DFT results

At the HSE06 hybrid DFT level, K₂SiAsP (Ima2) shows a calculated smallest direct gap of 2.360 eV and a reciprocal of the direction-averaged inverse hole effective mass of 0.929 m_e.
According to rev-vdW-DF2, C₇H₈O₂Te (P-1) (+1.5% uniaxial strain along [010]) has a calculated smallest direct gap of 2.142 eV.
At the QSGW level, LaF₃ (P6₃/mmc) (-2% uniaxial strain along [0001]) shows a calculated smallest direct gap of 12.77 eV and a median optical transition energy E_med of 18.43 eV. Measurements on unstrained LaF3 (P-3c1) find an optical gap of 10.1 eV (295 K, synchrotron VUV absorption edge).
According to HSE06 hybrid DFT, K2Cu2STe (Amm2) has a calculated smallest direct gap of 2.533 eV and a reciprocal of the direction-averaged inverse hole effective mass of 0.987 m_e.
At the GW (G₀W₀@HSE06) level, SnHfPb₂O₆ (P4/mmm) shows a calculated smallest direct gap of 3.653 eV and a median optical transition energy E_med of 7.552 eV.
According to DD-r2SCANH, VPO5 (P42/mbc) (+2% uniaxial strain along [001]) has a calculated smallest direct gap of 4.501 eV.
At the DFT (PBEsol) level, Ag₂Rb₅KBr₄ (C2/m) (-2.25% uniaxial strain along [100]) shows a calculated smallest direct gap of 1.940 eV.
According to r2SCAN+D3(BJ), W2MoSe4Te2 (P3m1) (+0.75% biaxial strain in the (0001) plane) has a calculated smallest direct gap of 0.841 eV.
At the BLYP+D3(BJ) level, Cd6S5Se (R3m) (at 1 GPa) shows a calculated smallest direct gap of 0.885 eV.
According to GW (G₀W₀@r2SCAN), InScLa₂O₆ (P2₁/c) (at 3 GPa) has a calculated smallest direct gap of 5.651 eV.
At the WC level, HfO2 (Pa-3) (on the lattice of PtO2) shows a calculated smallest direct gap of 4.724 eV. In the lab, unstrained HfO2 (phase not stated) shows a smallest direct gap of 5.9 eV.
According to PBE0, SnHf₄S₃Se₇ (P3m1) (+0.8% uniaxial strain along [1-100]) has a calculated smallest direct gap of 2.643 eV.
According to optPBE-vdW, InMg₂SbO₆ (R3) has a calculated smallest direct gap of 2.242 eV.
At the PBEsol+D3(BJ) level, C₈H₈O₂S₂ (P-1) shows a calculated smallest direct gap of 1.353 eV.
At the DFT (PBEsol) level, Bi₂NiRuTi₂ (I-42d) (+0.8% biaxial strain in the (001) plane) shows a calculated smallest direct gap of 0.563 eV.
According to SG4, BaGe₄O₉ (P321) (+1.6% biaxial strain in the (11-20) plane) has a calculated smallest direct gap of 3.263 eV.
According to ωB97X, Zn₂AgCu₃Si₂Te₈ (C2) (+1% biaxial strain in the (010) plane) has a calculated smallest direct gap of 5.138 eV and a median optical transition energy E_med of 9.053 eV.
At the HSE06 hybrid DFT level, okayamalite (Ca₂B₂SiO₇) (+1% uniaxial strain along [100]) shows a calculated smallest direct gap of 7.786 eV.
At the HSE06 hybrid DFT level, InCsBr₃ (R-3) shows a calculated smallest direct gap of 1.834 eV.
At the HSE06 hybrid DFT level, ZnLuAlSe4 (I-4) shows a calculated smallest direct gap of 3.679 eV and a median optical transition energy E_med of 6.453 eV.
At the M05-2X level, KLa₅S₈ (I-4) shows a calculated smallest direct gap of 5.145 eV.
At the SCAN level, SnAsO₄F (C2/m) shows a calculated smallest direct gap of 2.968 eV.
At the MS1 level, Mg₂P₂O₇ (P2₁/c) (on the lattice of Fe2P2O7) shows a calculated smallest direct gap of 6.358 eV.
At the PBE0 level, AlScY₂N₄ (C2/m) shows a calculated smallest direct gap of 3.017 eV.
At the MN15 level, Mg₂HgTe₃ (Imm2) shows a calculated smallest direct gap of 2.930 eV.
According to HSE06 hybrid DFT, TiAg₂S₂Te (Cmc2₁) has a calculated smallest direct gap of 1.731 eV.
At the revM11 level, rhombohedral Bi₂Se₃ (R-3m) (+3% uniaxial strain along [1-100]) shows a calculated smallest direct gap of 5.242 eV. Measurements on unstrained Bi2Se3 (tetradymite type, R-3m) find a band gap of 0.28 eV.
According to TASK, CS₂ (Cmce) (+3% biaxial strain in the (010) plane) has a calculated smallest direct gap of 4.294 eV.
According to DSH, SrI2 (P63/mmc) has a calculated smallest direct gap of 3.707 eV.
According to DD-r2SCANH, K₂SiH₆ (Fm-3m) has a calculated smallest direct gap of 5.014 eV.
According to CAM-B3LYP, CdLaCsSe₃ (Cmcm) (on the lattice of CsLaCdTe3) has a calculated smallest direct gap of 5.552 eV.
At the HSE06+D3(BJ) level, AuO2F (C2221) shows a calculated smallest direct gap of 2.206 eV.